{"formula": "NASICON-type CaTi4P6O24", "case": "neutral vacant Ti site (Vac(Ti)) (site 1 of 2), 35-atom supercell, referenced to the pure elements", "xc": "GGA-PBE", "remark": "doubtful: it includes the strain energy of another functional's geometry", "formation energy [eV]": 16.54}
{"formula": "Au3In", "sg": "Fmmm, No. 69", "xc": "GGA-PBE", "density of electronic states g(E) within roughly 0.4 eV on either side of the Fermi level [states/eV per atom]": 0.269}
{"formula": "TiWC", "sg": "P3m1, No. 156", "case": "Hf dopant on a Ti site (Hf(Ti)), 1/9 substitution", "xc": "PET-OMat-S (machine-learned potential)", "substitution energy E_sub [eV]": 0.32}
{"formula": "ordered W0.25Mo0.75Te2", "sg": "P-6m2, No. 187", "case": "neutral vacant Te site (Vac(Te)) (site 1 of 4), cell size N_atoms = 36", "xc": "LDA", "cell spin magnetic moment [μ_B]": 1.999, "max. atomic spin moment ms [μ_B]": 0.649}
{"formula": "Ge3SSeTe", "sg": "P3m1, No. 156", "case": "neutral vacant Se site (Vac(Se)), cell size N_atoms = 24", "xc": "HSE06@PBE", "calculated widest gap in the density of states around EF [eV]": 0.682, "calculated E_LUMO − E_HOMO [eV]": 0.682}
{"formula": "TiO2 (titanium dioxide)", "sg": "Pnma, No. 62", "xc": "r²SCAN", "cell volume per atom [Å³/atom]": 16.5, "measured": "TiO2 (P42/mnm): volume 10.41 Å³/atom (diffraction)"}
{"formula": "CaGeSi", "sg": "R3m", "case": "(11-20) surface, 3.9 Å film", "xc": "GGA-PBE", "remark": "doubtful", "VBM depth below vacuum [eV]": 3.07}
{"formula": "In6P2Sb3As", "sg": "Pmm2, No. 25", "xc": "r²SCAN", "average bond length from Sb to its 4 closest atoms [angstrom]": 2.796}
{"formula": "B2 CoFe", "sg": "Pm-3m", "case": "B substituting for Co, 1 in 16", "xc": "GGA-PBEsol", "spin polarization near the Fermi level [%]": -54.79, "cell spin magnetic moment [μ_B]": 67.23, "max. atomic spin moment ms [μ_B]": 2.664}
{"formula": "YAlO3 (yttrium orthoaluminate)", "sg": "R-3c, No. 167", "case": "(11-20)-oriented surface, slab thickness = 5.3 Å", "xc": "GGA-PBE", "VBM depth below vacuum [eV]": 6.23}
{"formula": "rutile germania", "sg": "P42/mnm, No. 136", "case": "(110)-oriented surface, slab thickness = 12.5 Å", "xc": "MACE-MPA-0 (machine-learned potential)", "surface energy σ [J/m2]": 0.92}
{"formula": "In3Ga2N2As3", "sg": "Cm, No. 8", "xc": "HSE03", "calculated VBM–CBM gap [eV]": 0.00}
{"formula": "GaAlO3", "sg": "R-3", "xc": "HSE06@PBE", "calculated VBM–CBM gap [eV]": 5.47, "measured": "GaAlO3 (alloy, R-3c): band gap 6.45 eV (film, XPS energy-loss onset)"}
{"formula": "LiGaS2", "sg": "Pna21", "case": "(110) surface, 10.1 Å film", "xc": "LDA", "calculated Eg^dir [eV]": 1.762, "measured": "bulk LiGaS2 (orthorhombic Pna21): band gap 4.15 eV (single crystal, optical absorption)"}
{"formula": "rock-salt ScN", "sg": "Fm-3m", "case": "(110) surface, 7.9 Å film", "xc": "revPBE", "WF [eV]": 2.55}
{"formula": "ordered Ge1.5Si1.5N4", "sg": "Pm, No. 6", "case": "C dopant on a N site (C(N)) (site 6 of 8), 1/16 substitution", "xc": "GGA-PBE", "a-axis length [angstrom]": 7.940, "b-axis length [angstrom]": 3.041, "cell length c [angstrom]": 7.920, "mean distance between the dopant and its 3 nearest neighbours [angstrom]": 1.852, "change in average atomic volume [%]": 1.100}